First-principles data

BaSrTi₂O₆ (#8)
functional: DFT (PBEsol)
atomic volume: 12 Å³ per atom

Hf₂Ti₂C₃N (#166), +3% uniaxial strain along [0001]
functional: DFT (PBE)
cell parameter a: 3.161 Å
length of lattice vector c: 31.71 Å
crystallographic density D_x: 9.127 g/cc
average nearest-neighbor distance ⟨d_NN⟩: 2.235 Å
shortest bond length from Hf to its first coordination sphere: 2.236 Å
maximum first-shell bond length around hafnium: 2.323 Å

HfSnO₄ (#65)
functional: DFT (PBE)
structural energy difference relative to the R3̄m form: -136.3 meV atom⁻¹

MoP (P63/mmc)
functional: DFT-LDA
N(E) within ~0.2 eV of E_F: 0.445 states/eV per atom
average electron speed at the Fermi level: 5.821 10⁵ m/s

GeHfO₃ (#221)
functional: DFT (PBE)
formation energy per atom: -2.1 eV per atom

nitratine (NaNO₃) (#167), -0.5% uniaxial strain along [11-20]
functional: DFT (PBE)
E_strain: 0.039 meV atom⁻¹
uniaxial stress (+ tensile, − compressive): -0.192 GPa

NbW₄MoC₆ (#187), -3% biaxial strain in the (0001) plane
functional: DFT (PBEsol)
cell parameter a: 2.829 Å
length of lattice vector c: 17.22 Å
crystallographic density D_x: 13.86 g/cc
average nearest-neighbor distance ⟨d_NN⟩: 2.160 Å
shortest bond length from W to its first coordination sphere: 2.138 Å
maximum first-shell bond length around tungsten: 2.183 Å

InSc₂BN₄ (#156)
functional: mBJ
m_h* (harmonic average over directions): 0.756 m0

HfTaFe4 (P63mc), -1.5% biaxial strain in the (0001) plane
functional: DFT (PBE)
N(E) within ~0.4 eV of E_F: 1.157 states/eV per atom
spin polarisation in the vicinity of the Fermi level: -11.85 %
largest on-site spin moment: 1.519 μB
mean in-plane stress σ_∥ (positive = tensile): -4.492 GPa

Pb₂ZrTiO₆ (#123)
functional: DFT-LDA
remark: doubtful
m_e*: 0.72 m0

Ta7NbC8 (C2/m), +1% biaxial strain in the (001) plane
functional: r2SCAN+D3(BJ)
N(E) within ~0.4 eV of E_F: 0.314 states/eV per atom

AlBNP (#187)
functional: DFT-LDA
formation energy per atom: -0.6 eV per atom

MgB2ZrO6 (R-3)
functional: DFT (PBEsol)
bulk modulus B: 145 GPa

wurtzite ZnSe (#186), +3% biaxial strain in the (0001) plane, other dimensions held
functional: PBEsol+D3
E_strain: 19.12 meV atom⁻¹
mean in-plane stress σ_∥ (positive = tensile): 4.064 GPa

MgS (#186), +3% biaxial strain in the (0001) plane, other dimensions held
functional: PET-MAD-S 1.6 (machine-learned potential)
E_strain: 16.51 meV atom⁻¹
mean in-plane stress σ_∥ (positive = tensile): 3.674 GPa

Ga₄Al₂P₃As₃ (#6)
functional: PET-OMat-S (machine-learned potential)
Debye temperature from elastic constants: 383.4 K

WP2 (C2/m), +0.8% uniaxial strain along [010]
functional: rev-vdW-DF2
N(E) within ~0.2 eV of E_F: 0.313 states/eV per atom
E_strain: 0.817 meV atom⁻¹
uniaxial stress (+ tensile, − compressive): 2.087 GPa

Zr4Cr3N7 (C2/m)
functional: r2SCAN+rVV10
remark: doubtful: it includes the strain energy of another functional's geometry
formation energy per atom: -1.5 eV per atom

SnCSi6 (P-42m)
functional: GFN1-xTB (tight binding)
atomic volume: 20 Å³ per atom

rock-salt LiCl (Fm-3m), +3% biaxial strain in the (111) plane
functional: SevenNet-0 (machine-learned potential)
atomic volume: 18 Å³ per atom
observed: unstrained LiCl (Fm-3m): volume 17.00 Å³/atom (diffraction)

PdSi (#59), at 1.5 GPa
functional: PET-OMat-S (machine-learned potential)
relative enthalpy ΔH vs. the Pnma polymorph: 28.53 meV atom⁻¹

YBi2O4Cl (P4/mmm)
functional: DFT (PBE)
remark: without LO-TO splitting
top zone-centre optical mode: 519 cm⁻¹

Mo2SeTe3 (P3m1), +1.5% biaxial strain in the (0001) plane, other dimensions held
functional: rev-vdW-DF2
average nearest-neighbor distance ⟨d_NN⟩: 2.683 Å
shortest bond length from Mo to its first coordination sphere: 2.583 Å
maximum first-shell bond length around molybdenum: 2.741 Å

In₂O (#224)
functional: DFT (PBE)
N(E) within ~0.2 eV of E_F: 0.530 states/eV per atom